First-principles data

Q: What does GGA-PBEsol give for ScTa2Ga4(101) surface [No. 139] (d_slab = 4.2 Å)?
A: The density of states within about 0.2 eV of the Fermi level is 0.884 states/eV per atom.

Q: What does HSEsol give for tetragonal bismuthyl bromide?
A: The computed widest gap near the Fermi level is 2.962 eV and the computed gap between filled and empty levels is 2.962 eV.
In the lab, it shows a band gap of 2.75 eV.

Task: estimate the PET-OMat-S (machine-learned potential) result for Ni3PdAl4Pb4 [No. 215].
Answer: bulk modulus 87 GPa

Task: estimate the DD-RSH-CAM result for Zn3Ta2O8 [No. 15].
Answer: computed widest gap near the Fermi level 6.925 eV and computed gap between filled and empty levels 6.925 eV
As measured, it has a band gap of 4.5 eV (powder, UV-Vis diffuse reflectance).

Q: What does GGA-PBEsol give for Ti5Mo3(110) surface [No. 123] (d_slab = 11.2 Å)?
A: The density of states within about 0.2 eV of the Fermi level is 1.534 states/eV per atom.

Task: estimate the HSE result for LaRh2CoGa4 [No. 166].
Answer: computed band gap 0.00 eV

Task: estimate the GGA-PBEsol result for Pt5Sn [Cmmm].
Answer: density of states within about 0.4 eV of the Fermi level 0.794 states/eV per atom

Task: estimate the r²SCAN result for a Pb_Si center in CaIrAl4Si2 [No. 123] (substitution level 1/8).
Answer: lattice constant a 4.170 Å, lattice constant c 8.473 Å, mean distance from the doped site to its 5 nearest neighbours 2.745 Å and change in volume per atom 2.607 %

Q: What does HSE give for Na4UO5(001) surface [No. 87] (d_slab = 9.2 Å)?
A: The computed smallest direct gap is 3.913 eV.

Q: What does LDA give for SrAuP(010) surface [No. 36] (d_slab = 11.5 Å) (remark: doubtful: it includes the strain energy of another functional's geometry)?
A: The surface energy is 0.96 J/m².

Task: estimate the N12 result for a slab cut parallel to the (100) plane of Fe2Co3Ni2 (thickness ≈ 8 Å, indices referred to the ordered cell, Ru substituted for the outermost Fe).
Answer: net magnetic moment 1.44 μB per atom

Q: What does HSE06+D3(BJ) give for a nanosheet of MnFeS2 [No. 115] (number of layers: 4) (remark: doubtful)?
A: The work function is 5.77 eV.

Q: What does GGA-PBEsol give for calcium metagermanate perovskite [No. 62]?
A: The formation energy is -2.36 eV per atom.
Measurements on CaGeO3 (triclinic, P-1) find a formation enthalpy of -1285.3 kJ/mol (298 K).

Task: estimate the AM05 result for Ti4Ge2SnPb [No. 10].
Answer: density of states within about 0.4 eV of the Fermi level 0.691 states/eV per atom

Task: estimate the N12 result for a Sc_Ca center (next to 4 Ag and 4 Zn) in Ca3Ag2Zn [No. 123] (substitution level 1/12).
Answer: density of states within about 0.4 eV of the Fermi level 0.690 states/eV per atom

Q: What does TM give for a Mn_Ta center in TiTaRuCo [No. 47] (substitution level 1/8)?
A: The density of states within about 0.4 eV of the Fermi level is 0.569 states/eV per atom, the spin polarisation near the Fermi level is 42.62 %, the net spin moment of the cell is 15.94 μB and the largest spin moment on one atom is 3.575 μB.

Task: estimate the MACE-MPA-0+D3(BJ) (machine-learned potential) result for a nanosheet of CoC4N2H8O4 [No. 12] (1L).
Answer: cleavage energy 0.45 J/m²

Q: What does r²SCAN give for Ti2Nb3N5(110) surface [No. 139] (d_slab = 6.5 Å)?
A: The work function is 2.82 eV.

Q: What does HSE06@PBE give for the (001) surface of NaReO4 [I41/a] (5.8 Å film)?
A: The computed band gap is 5.42 eV.

Task: estimate the HSE06+D3(BJ) result for a neutral Se-on-S antisite (next to 2 Ta and 1 W) in Ta3WS6Se2 [Imm2] (24-atom cell, from the pure elements) (remark: doubtful: it includes the strain energy of another functional's geometry).
Answer: formation energy 0.39 eV

Task: estimate the GGA-PBEsol result for In3Se2(10-11) surface [No. 166] (d_slab = 10.5 Å).
Answer: density of states within about 0.2 eV of the Fermi level 0.287 states/eV per atom

Task: estimate the r²SCAN result for PtCoRh3Ni3 [Pmm2].
Answer: lattice constant a 2.640 Å, lattice constant b 3.651 Å, lattice constant c 10.52 Å, density 12.10 g/cm³, mean distance to the nearest neighbour 2.547 Å and mean distance from Co to its 12 nearest neighbours 2.638 Å

Task: estimate the RS-DDH result for Pd substituting for Ni in Mg2NiO4 [Imma] (1 in 8).
Answer: computed widest gap near the Fermi level 2.171 eV and computed gap between filled and empty levels 2.171 eV

Task: estimate the r²SCAN result for ordered Mg0.8Cd0.2Te(11-20) surface [No. 160] (d_slab = 9.1 Å).
Answer: electron affinity 3.21 eV

Q: What does r²SCAN give for a neutral V_K center in K2HgSnSe4 [No. 121] (32-atom simulation cell, with respect to the elemental phases)?
A: The formation energy is 3.48 eV.

Task: estimate the r²SCAN+rVV10 result for LaTeO [No. 64] (remark: doubtful: it includes the strain energy of another functional's geometry).
Answer: formation energy -2.67 eV per atom

Task: estimate the MEAM (force field) result for the (010) surface of FeNi5 [Cmmm] (15.6 Å film).
Answer: surface energy 1.96 J/m²

Q: What does r²SCAN give for a neutral Au-on-Sb antisite in BaAuSb [P63/mmc] (24-atom cell)?
A: The mean outward shift of the defect site's first shell of neighbours is 0.030 Å and the largest shift of a host atom is 0.035 Å.

Q: What does GGA-PBEsol give for a Hf_Mg center in wolframite-type magnesium molybdate [No. 13] (substitution level 1/4)?
A: The net spin moment of the cell is 1.999 μB and the largest spin moment on one atom is 0.445 μB.

Q: What does PET-OMat-S (machine-learned potential) give for Be substituting for Ga (site 2 of 3) in Ga6SbAs5 [P31m] (1 in 18)?
A: The substitution energy is 0.38 eV.

Task: estimate the MACE-MPA-0 (machine-learned potential) result for Zr4Cu3(100) surface [No. 139] (d_slab = 8.0 Å).
Answer: surface energy 1.73 J/m²

Q: What does vdW-DF-cx give for a neutral H_i center in CsLiCdO2 [No. 12] (30-atom supercell) (remark: doubtful)?
A: The net spin moment of the cell is 0.087 μB and the largest spin moment on one atom is 0.013 μB.